DFT results

| Compound | Space group | System | Method | Remark | Result | experiment |
|---|---|---|---|---|---|---|
| ordered Ge1.5Si1.5N4 | P-6, #174 | - | PBEsol | - | electron band mass 0.37 m_0 | - |
| GaScO3 | R32, #155 | ε_biax = +1.2% in the (0001) plane | SevenNet-l3i5 (machine-learned potential) | - | average volume per atom 11 Å³/atom | - |
| ordered Sr0.5Ca0.5Zr0.5Ti0.5O3 | I-4, #82 | under uniaxial strain of -1% in the [100] direction | rigid-ion Morse (force field) | - | average volume per atom 13 Å³/atom | - |
| Sn3HfO8 | Cmmm, #65 | ε_biax = -1.5% in the (001) plane | SevenNet-0 (machine-learned potential) | - | E_strain 4.915 meV per atom; average of the two in-plane principal stresses (tension taken as positive) -4.240 GPa | - |
| ordered FeS0.5Te0.5 | P-6m2, #187 | - | SevenNet-l3i5 (machine-learned potential) | doubtful: it relaxed to a cell whose proportions differ from the given one's by over 8% | ΔHf 0.0 eV atom⁻¹ | - |
| InSc2YN4 | I4/mmm, #139 | +2.25% [110]/[001] shear strain | PBEsol | - | E_strain 2.476 meV per atom; shearing stress 2.842 GPa | - |
| GeZrO4 | P21/c, #14 | - | MACE-MPA-0 (machine-learned potential) | - | average volume per atom 11 Å³/atom | GeZrO4 (I41/a): volume 10.41 Å³/atom (diffraction) |
| SnPbSSe | R3m, #160 | +4.5% [1-100]/[0001] shear strain | HSE06 | - | computed direct band gap 0.439 eV | - |
| GeC | R-3m, #166 | - | PET-OMAD-S (machine-learned potential) | - | average volume per atom 12 Å³/atom | - |
| Hg3Mg3As2P | P-6, #174 | - | PBE+SOC | - | computed band gap 0.0 eV | - |
| AuPt | R-3m, #166 | - | EAM (force field) | - | GH 45.51 GPa; Hill-averaged Young's modulus 125.7 GPa; C11 239.7 GPa; C12 130.4 GPa; C13 138.2 GPa; C33 295.5 GPa | - |
| SnTi2Ba3O9 | Cmmm, #65 | ε_biax = -2% in the (001) plane | rigid-ion Morse (force field) | - | E_strain 8.687 meV per atom; average of the two in-plane principal stresses (tension taken as positive) -5.458 GPa | - |